r2SCAN+D4 run on Cs4RbAgO2Te (P4/mmm) finished: CBM effective mass = 0.53 m_e
MACE-MPA-0 (machine-learned potential) run on Ag2ScBSe4 (I-4) finished: bulk elastic modulus = 53 GPa
DFT (PBEsol) run on AgLaZnIn2 (I4mm) finished: electron-phonon resistivity at 300 K = 22.9 μΩ cm
DFT (LDA) run on cobalt magnesium antimonide CoMgSb (F-43m) finished: formation energy per atom = -0.22 eV atom⁻¹
r2SCAN+D3(BJ)-ATM run on NaIF6 (R-3) finished: volume per atom = 13.7 Å³/atom
PET-OMat-S (machine-learned potential) run on ordered Ba0.5Sr0.5Al2 (Imm2) finished: volume per atom = 26.3 Å³/atom
DFT (r2SCAN) run on NbV3Ni8 intermetallic (Immm), (001) biaxial strain, ε_∥ = +1%, ε_⊥ = 0 finished: DOS within ~0.4 eV of E_F = 0.664 states/eV per atom, energy relative to the unstrained structure = 3.922 meV/atom, direction-averaged in-plane stress σ_ip (positive for tension) = 5.186 GPa
DFT (PBEsol) run on ZnGa2GeN4 (Pmm2), on the lattice of ZnGa2SnN4 (remark: doubtful: the gap is so narrow that the bands may be crossed or inverted) finished: calculated direct gap E_g,dir = 0.170 eV [expt.: unstrained ZnGa2GeN4 (alloy, P63mc): band gap 3.02 eV]
DFT (PBEsol) run on InGaBAlP4 (Pm) finished: formation energy per atom = -0.19 eV atom⁻¹
DFT (PBEsol) run on cubic rhenium trioxide (Pm-3m), 12 GPa finished: length of lattice vector a = 3.694 Å, theoretical density = 7.716 g/cm³, average nearest-neighbor distance ⟨d_NN⟩ = 1.847 Å, min. Re–1NN distance = 1.847 Å, distance from rhenium to the furthest atom in its first coordination sphere = 1.847 Å, relative change in volume ΔV/V_0 = -4.113 % [expt.: ReO3 (D0_9, Pm-3m) at ambient pressure: a = 3.748 Å; ReO3 (Pm-3m) at ambient pressure: density 7.43 g/cm³]
hybrid DFT (HSE06) run on NaScSSe (P3m1) finished: calculated energy band gap = 2.76 eV
hybrid DFT (HSE06) run on magnesium lead tin sulfide Mg2Pb2SnS5 (R3m) finished: volume per atom = 22.5 Å³/atom
HISS run on AcF2I (P-3m1), ε_[1-100] = -1.6%, uniaxial finished: calculated energy band gap = 5.74 eV
SOGGA11 run on lead strontium sulfide Pb2SrS3 (Immm), cell parameters taken from Ba2SrS3 finished: calculated direct gap E_g,dir = 1.798 eV
r2SCAN+SOC run on TiNbNi2Zn2 intermetallic (P-3m1), 20 GPa (remark: doubtful) finished: DOS within ~0.2 eV of E_F = 0.354 states/eV per atom
TM run on platinum monoboride (Pnma) finished: DOS within ~0.2 eV of E_F = 0.189 states/eV per atom
hybrid DFT (HSE06) run on ZnS (P63mc), +1% uniaxial strain along [1-100] finished: volume per atom = 20.0 Å³/atom [expt.: unstrained ZnS (16-layer polytype, P63mc): volume 19.78 Å³/atom (diffraction)]
rigid-ion Morse (force field) run on barium nickel oxide Ba3NiO4 (R-3c), ε_[11-20] = +1.2%, uniaxial finished: wavenumber of the lowest-lying optical phonon at the Brillouin zone centre (negative if imaginary) = 40.03 cm⁻¹
hybrid DFT (HSE06) run on HfMn3P2 (I4mm) (remark: doubtful) finished: wavenumber of the lowest-lying optical phonon at the Brillouin zone centre (negative if imaginary) = 110.1 cm⁻¹
DFT (PBEsol) run on CuSn (P21/m) (remark: without LO-TO splitting) finished: highest phonon wavenumber at q = 0 (without LO–TO splitting) = 200 cm⁻¹
HSE12s run on TaAu intermetallic (Cmcm), cell parameters taken from TaPt finished: DOS within ~0.2 eV of E_F = 0.764 states/eV per atom, mean carrier speed at the Fermi energy = 4.059 10⁵ m/s
hybrid DFT (HSE06) run on indium(I) bromide (Cmcm), cell parameters taken from InI finished: calculated energy band gap = 2.38 eV [expt.: unstrained InBr (Cmcm): band gap 2.13 eV (single crystal, 2 K, wavelength-modulated absorption)]
PET-OMat-S (machine-learned potential) run on Co2FeSn intermetallic (P4/mmm) finished: volume per atom = 13.5 Å³/atom
PET-OMat-S (machine-learned potential) run on L10 VPt, biaxial ε_∥ = -2%, (001) plane finished: energy relative to the unstrained structure = 16.63 meV/atom, direction-averaged in-plane stress σ_ip (positive for tension) = -9.715 GPa
optPBE-vdW run on LiTiRuSb (F-43m) finished: wavenumber of the lowest-lying optical phonon at the Brillouin zone centre (negative if imaginary) = 185.6 cm⁻¹
DFT (PBEsol) run on BaHfBi2 intermetallic (R-3m) finished: DOS within ~0.2 eV of E_F = 0.245 states/eV per atom, mean carrier speed at the Fermi energy = 5.967 10⁵ m/s, Hill-averaged shear modulus G_H = 24.17 GPa, VRH Young's modulus = 62.32 GPa, C11 = 77.46 GPa, C12 = 25.41 GPa
DFT (PBEsol) run on BaTiP2S8 (P-3), biaxial ε_∥ = +3%, (0001) plane (remark: doubtful) finished: static dielectric constant = 31.1
MACE-MPA-0 (machine-learned potential) run on ordered Cd0.5Hg0.5O (P63/mmc) finished: volume per atom = 17.3 Å³/atom [expt.: Cd0.5Hg0.5O (C2/m): volume 15.04 Å³/atom (diffraction)]
DFT (LDA) run on SiC3 (P31m) finished: ΔE_mix vs. P63/mmc Si and P63/mmc C = 269.7 meV/atom
PET-OMat-S (machine-learned potential) run on Ta2Ru2IrCo3 (C2/m) finished: volume per atom = 13.7 Å³/atom
hybrid DFT (HSE06) run on iridium indium oxide IrInO4 (P21/c) (remark: doubtful) finished: calculated energy band gap = 0.48 eV
DFT (PBEsol) run on Li2Mg2SbAs (P4mm) (remark: doubtful: two programs disagree under PBEsol) finished: wavenumber of the lowest-lying optical phonon at the Brillouin zone centre (negative if imaginary) = -76.71 cm⁻¹